{"formula": "wurtz-stannite GaCd2AgS4", "observed": "a = 8.139, b = 6.939, c = 6.601 Å (on the paper's own axes)", "xc": "vdW-DF3-opt2", "a [Å]": 8.149, "unit-cell parameter b [Å]": 6.923, "c [Å]": 6.637}
{"formula": "α-Bi2O5Se", "xc": "B3LYP", "remark": "of the electrons alone, at long wavelengths", "n": 2.04, "double refraction": 0.132}
{"formula": "rock salt calcium monoselenide", "sg": "#225", "observed": "zone-centre LO phonon = 220 cm⁻¹", "xc": "PBE+D3", "ω_max(Γ) with LO-TO splitting [1/cm]": 265, "LO phonon frequency at Γ [1/cm]": 265}
{"formula": "Sc2ZnS4 thiospinel", "case": "on the r2SCAN structure", "observed": "band gap = 2.1 eV (spinel)", "xc": "GLLB-SC", "theoretical minimum direct energy gap [eV]": 1.60}
{"formula": "Fe14Y2B", "sg": "#136", "observed": "ordered moment = 1.95 μB (for Fe, 4c site, neutron diffraction)", "xc": "PBE0", "spin moment at the Y site [μ_B]": 0.50, "spin moment at the Fe site [μ_B]": 3.17, "spin moment at the B site [μ_B]": 0.34}
{"formula": "CuNb3O8", "sg": "P21/c", "xc": "HSEsol", "E_f [eV/atom]": -2.5}
{"formula": "CuN3", "sg": "I41/a", "case": "on the r2SCAN structure", "observed": "band gap = 4.17 eV", "xc": "r2SCAN with spin-orbit coupling", "theoretical minimum direct energy gap [eV]": 1.37}
{"formula": "AlHfAu2", "sg": "#225", "xc": "r2SCAN-L", "V/N [Å3/atom]": 18}
{"formula": "CsCu2I3", "sg": "Cmcm", "xc": "MS2", "theoretical bandgap energy [eV]": 2.2}
{"formula": "Heusler SnTiPd2", "sg": "#225", "xc": "vdW-DF2", "E_f [eV/atom]": -0.4}
{"formula": "wulfenite (PbMoO4)", "sg": "I41/a", "observed": "highest zone-centre phonon = 876 cm⁻¹ (tetragonal wulfenite, powder, Raman spectroscopy)", "xc": "B3LYP", "remark": "without LO-TO splitting", "ω_max(Γ) [1/cm]": 898}
{"formula": "germanium-I", "observed": "cohesive energy = 3.88 eV per atom (sublimation energy)", "xc": "r2SCAN", "cohesive energy per atom [eV/atom]": 3.87}
{"formula": "rock salt titanium(III) nitride", "xc": "HSEsol", "remark": "the same as its TO mode, since it is a metal in this method", "LO phonon frequency at Γ [1/cm]": 568}
{"formula": "marcasite-type iron diselenide", "observed": "formation enthalpy = -108.7 kJ/mol, or -0.3755 eV/atom (powder, 298.15 K, assessed thermochemical data)", "xc": "HSE06", "E_f [eV/atom]": -0.2}
{"formula": "CdI2-type cobalt dibromide", "observed": "CoBr2 (P-3m1): band gap = 3.0 eV (film, 1 layer, scanning tunnelling spectroscopy)", "xc": "B3LYP", "remark": "it relaxed far from the starting structure", "theoretical bandgap energy [eV]": 3.5}
{"formula": "NaGe3P3", "sg": "#26", "observed": "a = 3.628, b = 8.407, c = 10.332 Å (93 K, diffraction, on the paper's own axes)", "xc": "PBE", "unit-cell parameter b [Å]": 8.503, "c [Å]": 10.536}
{"formula": "quartz-type gallium(III) arsenate", "observed": "formation enthalpy = -240.6 kcal/mol (298 K)", "xc": "BLYP", "E_f [eV/atom]": -1.5}
{"formula": "MoAg2I4O14", "sg": "#15", "xc": "vdW-DF2", "a [Å]": 12.922, "unit-cell parameter b [Å]": 5.957, "c [Å]": 18.078, "angle between the a and c axes [°]": 98.29}
{"formula": "BaHgSe2", "sg": "Pmc21", "observed": "volume = 30.76 Å³/atom (153 K, diffraction)", "xc": "rev-vdW-DF2", "V/N [Å3/atom]": 31}
{"formula": "Na2SrGeS4", "sg": "R3c", "observed": "volume = 23.15 Å³/atom (296 K, diffraction)", "xc": "OFR2", "V/N [Å3/atom]": 23}
{"formula": "DyFeO3", "sg": "Pnma", "observed": "DyFeO3 (Pnma): band gap = 2.1 eV (nanostructure)", "xc": "PBE0", "remark": "4f levels left out", "theoretical bandgap energy [eV]": 4.4}
{"formula": "scandium trichloride", "sg": "#148", "observed": "formation enthalpy = -925.1 kJ/mol (298 K)", "xc": "PET-OMat (a learned potential that was trained on PBE), at its own relaxed structure and not DFT's", "E_f [eV/atom]": -2.1}
{"formula": "layered lithium cobaltate", "xc": "PBE", "remark": "the highest polar mode's", "TO(Γ) frequency [1/cm]": 522}
{"formula": "tetragonal thallium monoselenide", "case": "on the r2SCAN+rVV10 structure", "observed": "smallest direct gap = 0.99 eV (in the basal plane, polarised optical measurement)", "xc": "DD-RSH-CAM", "theoretical minimum direct energy gap [eV]": 1.06}
{"formula": "B1 strontium monoselenide", "observed": "zone-centre TO phonon = 141 cm⁻¹", "xc": "HSE06", "remark": "without LO-TO splitting", "ω_max(Γ) [1/cm]": 132}
{"formula": "orthorhombic LaGaO3", "sg": "Pnma", "observed": "bulk modulus = 165 GPa (second-order Birch-Murnaghan fit to published V-P data)", "xc": "r2SCAN, under hydrostatic pressure", "incompressibility [GPa]": 178}
{"formula": "palladium", "sg": "#225", "observed": "bulk modulus = 184 GPa (fcc)", "xc": "OFR2", "incompressibility [GPa]": 195}
{"formula": "SmBiW2O9", "sg": "Pnma", "observed": "a = 32.38, b = 5.664, c = 3.996 Å (293 K, diffraction, on the paper's own axes)", "xc": "PBEsol", "a [Å]": 32.539, "unit-cell parameter b [Å]": 5.666, "c [Å]": 3.956}
{"formula": "VCu2RbS4", "sg": "#40", "xc": "revPBE+D3", "E_f [eV/atom]": -0.8}
{"formula": "AlB2-type scandium diboride", "sg": "#191", "observed": "formation enthalpy = -307 kJ/mol (298 K, solute-solvent drop calorimetry)", "xc": "HSE06", "E_f [eV/atom]": -0.9}
{"formula": "AlPd2", "sg": "#62", "xc": "r2SCAN+rVV10", "cohesive energy per atom [eV/atom]": 5.04}
{"formula": "wolframite-type ferrous tungstate", "observed": "a = 4.742, b = 5.716, c = 4.971 Å (single crystal, 300 K, single-crystal XRD, on the paper's own axes)", "xc": "AM05", "a [Å]": 4.657, "unit-cell parameter b [Å]": 5.655, "c [Å]": 4.916, "angle between the a and c axes [°]": 89.39}